1. cubic titanium orthosilicate (TiSiO4) (F-43m, #216), at 2 GPa: GW (G₀W₀@PBE) computed min. direct gap 7.197 eV
2. ordered W0.5Mo0.5Se2, 2D slab, +4% biaxial strain in its plane: HSE03 computed min. direct gap 1.391 eV
3. CdO4Pb3, 2D slab: HSE06@PBE computed min. direct gap 3.338 eV
4. HfSSe5Sn2, 2D slab, +1% uniaxial strain along a shortest lattice vector: GGA-PBE computed min. direct gap 0.793 eV
5. spinel tin(IV) nitride (Fd-3m, #227): HSEsol computed min. direct gap 1.579 eV [measured: band gap 1.55 eV (γ, spinel)]
6. cubic calcium metatantalate (CaTa2O6) (Fm-3m, #225): r²SCAN computed min. direct gap 2.595 eV
7. orthorhombic ZnSiN2 (Pna21), -2% uniaxial strain along [001]: PBE+D3 computed min. direct gap 3.954 eV
8. CuGaPCl (I212121): GGA-PBE computed min. direct gap 0.943 eV
9. SnPSe3 (P21/c), -3% uniaxial strain along [100], other dimensions held: mBJ computed min. direct gap 1.705 eV [measured: unstrained SnPSe3 (P21/c): band gap 1.73 eV (single crystal)]
10. GeSSe, 2D slab: HSE computed min. direct gap 1.400 eV
11. cubic IO4Rb (F-43m, #216), at 3 GPa: mBJ computed min. direct gap 4.279 eV
12. Sb2O3 (P-3m1): r2SCAN+D3(BJ) computed min. direct gap 0.958 eV [measured: Sb2O3 (Pccn): optical gap 3.32 eV (taking the transition as direct, at an unstated temperature, by diffuse reflectance, on a powder)]
13. monoclinic BiSbSe3 (Cm, #8): PBE+D3(BJ) computed min. direct gap 0.256 eV
14. GeSiO4 (Cmmm), -0.8% uniaxial strain along [100]: PBE+D3 computed min. direct gap 2.570 eV
15. tetragonal PTO (P4mm, #99), +1.5% biaxial strain in the (100) plane: WC computed min. direct gap 2.336 eV
16. tetragonal CdO6Sn3Zn2 (P4mm, #99): LDA computed min. direct gap 0.743 eV
17. orthorhombic ordered Mg0.5Zn0.5HfO3 (Pmc21, #26): HSE06@PBE computed min. direct gap 5.155 eV
18. Al3P2As (Imm2), +1% uniaxial strain along [001]: revPBE computed min. direct gap 1.703 eV
19. rhombohedral ordered AlP0.25As0.75 (R3m, #160), +3% biaxial strain in the (0001) plane: AM05 computed min. direct gap 1.401 eV
20. KH2PO3S (Cm), +1% biaxial strain in the (010) plane, other dimensions held: GLLB-SC computed min. direct gap 8.318 eV
21. zinc-blende boron arsenide, -2.4% biaxial strain in the (001) plane: HSE06@PBE computed min. direct gap 3.912 eV [measured: unstrained BAs (zinc blende, F-43m): smallest direct gap 4.12 eV (300 K, spectroscopic ellipsometry)]
22. MgTiO3 (R-3), on the lattice of MgSiO3: HSE06+D3(BJ) computed min. direct gap 5.637 eV [measured: unstrained MgTiO3 (geikielite, R-3): band gap 3.7 eV]
23. ordered W0.5Mo0.5Te2, 2D slab, +2% biaxial strain in its plane: PBE0@PBE computed min. direct gap 2.156 eV
24. rhombohedral ordered ZnSn0.5Ge0.5O3 (R3, #146), +1.6% biaxial strain in the (10-10) plane: WC computed min. direct gap 1.164 eV
25. monoclinic AsBiF2N2 (C2/c, #15), +1.5% shear strain between [001] and [010]: PBE0@PBE computed min. direct gap 3.924 eV
26. ZrSi3C4 (P3m1): GFN1-xTB (tight binding) computed min. direct gap 1.097 eV
27. hexagonal strontia (SrO) (P63/mmc, #194), started as wurtzite: WC computed min. direct gap 2.617 eV [measured: SrO (NaCl type, Fm-3m): smallest direct gap 5.79 eV (single crystal, 2 K, direct gap at X point)]
28. β-TaNO (P21/c): HSE06@PBE computed min. direct gap 3.518 eV [measured: smallest direct gap 2.67 eV (powder, optical)]
29. double perovskite Ba2MgWO6 (Fm-3m), -4.5% uniaxial strain along [001], other dimensions held: GGA-PBEsol computed min. direct gap 2.954 eV
30. PbCl2-type barium iodide: LDA computed min. direct gap 2.908 eV
31. tetragonal ordered Sc0.5Ga0.5N (P-4m2, #115), +4.5% uniaxial strain along [100]: revPBE computed min. direct gap 2.310 eV
32. monoclinic bismuth tantalate (BiTaO4) (C2/c, #15): GGA-PBEsol computed min. direct gap 3.126 eV [measured: BiTaO4 (P-1): band gap 3.06 eV (powder, UV-vis diffuse reflectance)]